Formula, Symmetry, Case, lab value, Method, Cell volume per atom [Å3/atom]
H-phase AlTi2C, -, +0.75% equibiaxial strain in (0001), -, SevenNet-l3i5 (machine-learned potential), 14.1
cubic sodium sulfide, -, +2% equibiaxial strain in (001), unstrained Na2S (Fm-3m): volume = 23.39 Å³/atom (diffraction), vdW-DF, 25.2
tetragonal platinum(II) sulfide, -, +3% uniaxial deformation along [001], unstrained PtS (P42/mmc): volume = 18.36 Å³/atom (diffraction), PBEsol, 18.3
cubic diamond (carbon), -, +2% equibiaxial strain in (001), "unstrained C (Fd-3m): volume = 5.67 Å³/atom (323 K, diffraction)", GFN1-xTB (tight binding), 5.7
Mo, Im-3m, at 10 GPa, Mo (Im-3m) at ambient pressure: volume = 15.58 Å³/atom (diffraction), MEAM (force field), 15.0
NaPCO, R3m, -, -, SevenNet-0 (machine-learned potential), 22.7
SnCaF6, "Fm-3m, No. 225", -, -, PET-MAD-S 1.6 (machine-learned potential), 18.7
Cr, Im-3m, -, volume = 11.99 Å³/atom (diffraction), SevenNet-l3i5 (machine-learned potential), 11.6
purple plague (AuAl2), "Fm-3m, No. 225", +1.6% equibiaxial strain in (110), unstrained AuAl2 (Fm-3m): volume = 18.00 Å³/atom (diffraction), r2SCAN, 18.4
TiTaC, P3m1, -, -, PET-OMat-S (machine-learned potential), 13.5
Hf2CN, "P-6m2, No. 187", -, -, LDA, 11.6
CuPt-type In0.5Ga0.5P, -, -, -, GFN1-xTB (tight binding), 24.1
LiAg, P4/mmm, 1 + 1 superlattice, LiAg (Pm-3m): volume = 15.90 Å³/atom (diffraction), r2SCAN, 15.5
Heusler InCu2Ti, -, -, volume = 15.05 Å³/atom (diffraction), PET-OMAD-S (machine-learned potential), 14.6
Ti2WZrGe4, "I-4m2, No. 119", -, -, PBEsol, 17.4
hcp Zn, P63/mmc, -, volume = 15.21 Å³/atom (diffraction), PBEsol, 14.1
ordered ZnS0.75Se0.25, "P-43m, No. 215", -, -, PBEsol, 20.0
ordered Hg0.5Cd0.5S, "P3m1, No. 156", -, -, PBE+D4, 25.6
zinc-blende ZnS, F-43m, -1% uniaxial strain along [110], unstrained ZnS (F-43m): volume = 19.84 Å³/atom (diffraction), PBE+D4+U, 18.9
B2PSb, R3m, +1.5% uniaxial strain along [0001], -, r2SCAN+D4, 14.9
fluorite-type Ga2Pt, "Fm-3m, No. 225", at 6 GPa, Ga2Pt (Fm-3m) at ambient pressure: volume = 17.21 Å³/atom (diffraction), PBE, 17.3
WC-type niobium nitride, -, -, volume = 10.44 Å³/atom (diffraction), SevenNet-l3i5 (machine-learned potential), 11.1
ordered Sc0.25Ga0.25Al0.5N, "P-42m, No. 111", -, -, MACE-MPA-0 (machine-learned potential), 11.8
NiSi3P4, I-42m, -4.5% biaxial strain in the (001) plane, unstrained NiSi3P4 (I-42m): volume = 17.22 Å³/atom (diffraction), PET-OMat-S+D3(BJ) (machine-learned potential), 16.3
Zn2CaSb2, "P-3m1, No. 164", -1% equibiaxial strain in (0001), unstrained Zn2CaSb2 (P-3m1): volume = 25.50 Å³/atom (diffraction), LDA, 23.7
NbC, P-6m2, -, NbC (Fm-3m): volume = 11.16 Å³/atom (diffraction), PBEsol, 11.3
zinc-blende GaAs, F-43m, -3% biaxial strain in the (111) plane, unstrained GaAs (F-43m): volume = 22.59 Å³/atom (diffraction), PBE, 22.9
ordered Sc0.5Al0.5N, "R-3m, No. 166", -, -, SevenNet-l3i5 (machine-learned potential), 10.0
Li3Sb (lithium antimonide), "Fm-3m, No. 225", -, volume = 17.64 Å³/atom (diffraction), PBEsol, 17.1
Si2CSn, "Fmm2, No. 42", +2% uniaxial deformation along [001], -, rev-vdW-DF2, 19.4
hexagonal close-packed lanthanum, -, -, La (Fm-3m): volume = 37.13 Å³/atom (diffraction), r2SCAN+rVV10, 37.1
α-Zr, P63/mmc, -, volume = 23.28 Å³/atom (diffraction), r2SCAN, 23.5